Calculations on Ba4Sb2O9 (space group P63/mmc) with r²SCAN yield a formation enthalpy of -2.47 eV per atom. With r²SCAN+rVV10, we obtain for scheelite LiLuF4 a formation enthalpy of -4.05 eV per atom. Calculations on EuPdSi (space group P2_13) with r²SCAN yield a rigidity modulus of 22 GPa and a Young's modulus E of 61 GPa. With r²SCAN, we obtain for Cs2TiSiO5 (space group C2/m) a magnetic moment of 0.00 μ_B/atom. Experimentally, CsAgBr2 (Cmcm) has a volume of 33.86 Å³/atom (diffraction). With r²SCAN, we obtain for CsAgBr2 (space group Cmcm) an atomic volume of 34.4 Å³ per atom. Calculations on Tl2PtI5Cl (space group Pc) with r²SCAN+rVV10 yield a formation enthalpy of -0.54 eV per atom. Calculations on CsAg2TaS4 (space group Ama2) with r²SCAN+rVV10 yield an atomic volume of 28.1 Å³ per atom. Calculations on Mg4Mn5(AsO4)6 (space group P2_1/c) (element: Mg) with r²SCAN yield an energy above the convex hull with all magnesium removed of 86 meV/atom. With r²SCAN, we obtain for Gd2Ni2Al (space group Immm) an atomic volume of 18.9 Å³ per atom. With r²SCAN+rVV10, we obtain for Li2FeTe2 (space group Ibam) a magnetic moment of 0.00 μ_B/atom. Calculations on Hf3TaB4 (space group Pmm2) with r²SCAN yield a theoretical density of 12.68 g cm⁻³, a signed distance to the hull of all other phases (positive above) of 30 meV/atom, a cohesive energy E_c of 7.27 eV per atom and a D(E_F) of 0.36 per eV per atom. With HSE06, we obtain for LiLaMnTe3 (space group Cmcm) a HSE06 band gap of 1.27 eV.